Ta5Ge3 (space group I4/mcm, no. 140), arsenic substitutional on germanium (10-fold site), 8.33% As substitution / DFT (r2SCAN) / lattice constant a 6.626 Å / lattice constant c 12.04 Å / mean distance from the doped site to its 10 nearest neighbours 2.799 Å / change in volume per atom -0.076 %
AlOCl (space group Pmmn, no. 59), 2D slab, 2L / rev-vdW-DF2 / ionization energy 8.0 eV
Ta3NbN4 (space group Cmm2), neutral Nb-on-Ta antisite (site 1 of 2), 32-atom cell / DFT (PBE) / mean outward shift of the defect site's first shell of neighbours 0.011 Å / largest shift of a host atom 0.013 Å
Li2NbBiO6 (space group R3), Sn substituting for Bi, 1 in 4 / DFT (r2SCAN) / largest spin moment on one atom 0.098 μB
Al4TeSeS2 (space group P3m1, no. 156), zinc substitutional on aluminum (site 3 of 4), substitution level 1/16 / PBE+D3(BJ) / lattice constant a 3.727 Å / lattice constant c 15.90 Å / mean distance from the doped site to its 4 nearest neighbours 2.424 Å / change in volume per atom -1.651 %
stannite-type ZnCu2GeSe4 / mBJ (remark: doubtful) / calculated widest gap near the Fermi level 0.466 eV; vs expt.: ZnCu2GeSe4 (phase not stated): band gap 1.63 eV (direct)
Co9S8 (space group I4/mmm, no. 139), iodine substitutional on sulfur (4-fold site), substitution level 1/16 / DFT (PBE) / substitution energy 2.5 eV
SnSi3 (space group P3m1, no. 156) / WC / formation energy 0.1 eV per atom
body-centered cubic Mo / DFT (PBEsol) / density of states within about 0.2 eV of the Fermi level 0.621 states/eV per atom / mean Fermi velocity 7.969 10⁵ m/s
AlBN2 (space group Cm), (010) surface, 5.3 Å film / HSE06@PBE / ionization energy 5.9 eV
W2NbS4Se2 (space group Cm), Cl substituting for S (site 3 of 4), 25% Cl / PBE+D3(BJ) (remark: doubtful: the average over energy may be far from the value at the Fermi level itself, and can even change the other way) / density of states within about 0.4 eV of the Fermi level 0.025 states/eV per atom
chalcopyrite GaInSb2 / DFT (PBEsol) / formation energy -0.1 eV per atom
(100)-oriented TiHfSi2 surface (space group Pmn21, no. 31), film 5.5 angstroms in thickness / DFT (PBEsol) / work function 4.0 eV
SnSi4C5 (space group R3m, no. 160) / DFT (PBEsol) / lattice constant a 3.177 Å / lattice constant c 39.23 Å / density 4.229 g/cm³ / mean distance to the nearest neighbour 1.905 Å / mean distance from Sn to its 4 nearest neighbours 2.085 Å
Ti2HfSiO8 (space group Pm, no. 6) / BLYP / electron effective mass 1.15 electron masses
(100)-oriented InAgHf4 surface (space group C2/m, no. 12), film 5.8 angstroms in thickness / rSCAN / calculated band gap 0.0 eV
W2TiB6 (space group R-3m, no. 166), neutral tungsten antisite on the titanium site, 36-atom host supercell, chemical potentials taken from the elemental phases / DFT (PBE) (remark: doubtful: the cell isn't fully relaxed) / formation energy 3.4 eV
Pt4GeSi3 (space group Pmc21) / DFT (PBE) / density of states within about 0.4 eV of the Fermi level 0.251 states/eV per atom
TiVO4 (space group Pmn21), (010) surface, 7.4 Å film / DFT (PBE) / largest spin moment on one atom 0.816 μB
MgCdCl4 (space group C2/m) / DFT (r2SCAN) / hole mass (harmonic mean over directions) 1.481 m_e
(11-20)-oriented Zn4SSe2Te surface (space group P3m1, no. 156), film 10.2 angstroms in thickness / r2SCAN+rVV10 (remark: doubtful: it includes the strain energy of another functional's geometry) / surface energy 0.4 J/m²
SiSn (space group Pm, no. 6) / DFT (PBE) / volume 28 Å³ per atom
(11-20)-oriented HgCdTe2 surface (space group P3m1, no. 156), film 9.2 angstroms in thickness / optB86b-vdW / ionization energy 5.3 eV
YInSc2N4 (space group Pmm2) / WC / electron effective mass 0.26 electron masses
η-Sn4Au (space group Ccce, no. 68) / DFT (PBEsol) / lattice constant a 6.557 Å / lattice constant b 11.75 Å / lattice constant c 6.447 Å; vs expt.: a = 6.516 Å (298 K, Bond X-ray diffractometry, on the paper's own axes)
C54 TiSi2 / PET-OMat-S (machine-learned potential) / volume 14 Å³ per atom; vs expt.: volume 14.14 Å³/atom (diffraction)
BP (space group P-6m2), sheet, 2 layers / HSE06@PBE (remark: doubtful) / electron affinity 4.3 eV
TaSiC2 (space group R3m), (11-20) surface, 6.4 Å film / DFT (r2SCAN) / electron affinity 4.0 eV
(010)-oriented NbTaAsP surface (space group Imm2, no. 44), film 3.4 angstroms in thickness / DFT (r2SCAN) / surface energy 1.9 J/m²
(11-20)-oriented BiSnCu2 surface (space group P-6m2, no. 187), film 8.5 angstroms in thickness / MS2 (remark: doubtful: it includes the strain energy of another functional's geometry) / surface energy 0.8 J/m²
(001)-oriented OsSe2 surface (space group Pa-3, no. 205), film 8.9 angstroms in thickness / DFT (PBEsol) / surface energy 1.4 J/m²
SnSi3O8 (space group Cmmm), neutral Si vacancy (site 1 of 2), 24-atom cell / DFT (PBEsol) (remark: doubtful: the moment doesn't fit the electron count, so bands are partly filled on this k-mesh) / calculated widest gap near the Fermi level 3.179 eV / calculated gap between filled and empty levels 0.000 eV